First-principles data

Measurements on Mn3WO6 (R-3) find a volume of 11.96 Å³/atom (diffraction). Calculations on Mn₃WO₆ (space group No. 148) with r2SCANh yield an atomic volume of 12 Å³ per atom.
With DFT-r2SCAN, we obtain for Ti3Se4 (space group P63/m) a net magnetic moment μ of 0.0 Bohr magnetons per atom.
With r2SCAN+rVV10, we obtain for Cd₂InBi₅ (space group No. 12) a calculated density of 9.36 g/cm3, an E_hull (compound itself excluded from the hull) of 107 meV atom⁻¹, an E_coh per atom of 2.16 eV/atom and a DOS at EF of 0.46 per eV per atom.
Calculations on Ca₂Ge₇O₁₆ (space group No. 117) with DFT-r2SCAN yield a formation energy of a surface O vacancy of 2.18 eV.
With r2SCAN+rVV10, we obtain for Sn₂Sb₂Te₄S (space group No. 164) a calculated density of 6.17 g/cm3, an E_hull (compound itself excluded from the hull) of 29 meV atom⁻¹ and an E_coh per atom of 3.07 eV/atom.
Calculations on SrSiF₆ (space group No. 166) with r2SCAN+rVV10 yield an E_f of -3.9 eV/atom.
With DFT-r2SCAN, we obtain for AgAu₈ (301) (space group No. 139) a specific surface energy of 0.9 J/m^2.
With DFT-HSE06, we obtain for Lu₂O₂(O₂) (space group No. 12) a computed min. direct gap of 5.96 eV and a computed band gap including spin-orbit coupling of 5.90 eV.
With DFT-r2SCAN, we obtain for La2Cu5Ga3 (space group P4mm) a net magnetic moment μ of 0.0 Bohr magnetons per atom.
As measured, NiS2 (Pa-3) has a formation enthalpy of -131.4 kJ/mol, or -0.454 eV/atom (298 K). With DFT-r2SCAN, we obtain for pyrite-type NiS₂ (space group No. 205) an E_f of -0.4 eV/atom.
Calculations on KBi₅Nb₄O₁₈ (space group No. 8) with DFT-r2SCAN yield a calculated density of 7.42 g/cm3, an E_hull (compound itself excluded from the hull) of 3 meV atom⁻¹ and an E_coh per atom of 5.39 eV/atom.
Calculations on BaSrO₂ (space group No. 166) with r2SCAN+rVV10 yield a bulk modulus K of 87 GPa.
Calculations on Y₂Si₃ (space group No. 2) with DFT-r2SCAN (remark: another defect is cheaper) yield a lowest antisite pair formation energy of 2.82 eV.
Calculations on SrLa₈Sc₇O₂₄ (010) (space group No. 2) with DFT-r2SCAN yield a specific surface energy of 1.0 J/m^2.
With DFT-r2SCAN, we obtain for Ti₃NbAl₂ (11-20) (space group No. 164) a r2SCAN E_ads(NH₃, molecular) of -1.00 eV.
With DFT-r2SCAN, we obtain for a neutral iron vacancy in Fe₂Ir₃ (space group No. 166) (Fe-rich chemical potentials) a formation energy of 1.8 eV.